Computed values

* RuPd in C2/m: DFT-PBEsol calculated electronic band gap 0.0 eV
* Al2GaAs3 in P3m1, (11-20) slab, 8.0 Å film: HSE06@PBE calculated electronic band gap 1.7 eV
* Ga2AlN3 in Imm2: HSE06@PBE calculated electronic band gap 3.8 eV [lab value: Ga2AlN3 (alloy, P63mc): band gap = 4.09 eV (film, photoluminescence peak)]
* InSc5N6 in Cmmm, (010) slab, 20.5 Å film: vdW-DF-cx calculated electronic band gap 0.3 eV
* zircon-type scandium phosphate in I4_1/amd: PBE0 calculated electronic band gap 7.4 eV [lab value: optical gap = 7.5 eV (powder, exciton peak in VUV luminescence excitation spectrum)]
* A15 niobium-tin in Pm-3n: DFT (LDA) calculated electronic band gap 0.0 eV [lab value: band gap = 0 eV (A15, a metal, no gap)]
* BeCdZnSe3 in P3m1, (11-20) surface, 4.0 Å film: DFT-PBEsol calculated electronic band gap 2.5 eV
* Li2H2SO5 in P21: PBE0@PBE calculated electronic band gap 8.5 eV
* SiGe in Imm2, (010) slab, 6.5 Å film, hydrogen-capped: DFT-HSE06 calculated electronic band gap 1.5 eV [lab value: Si0.5Ge0.5 (alloy, amorphous): optical gap = 1.45 eV (film, hydrogenated a-Si,Ge:H, about 50 at.% Ge, glow discharge, Tauc plot)]
* Cu3Ni2 in Immm, (001) slab, 6.2 Å film: optB88-vdW calculated electronic band gap 0.0 eV
* AlPt2Ti2As in Pmn2_1, (100) slab, 3.9 Å film: DFT-PBEsol calculated electronic band gap 0.0 eV
* sodium tetrasulfide in I-42d, (110) slab, 3.4 Å film: HSE06@PBE calculated electronic band gap 3.4 eV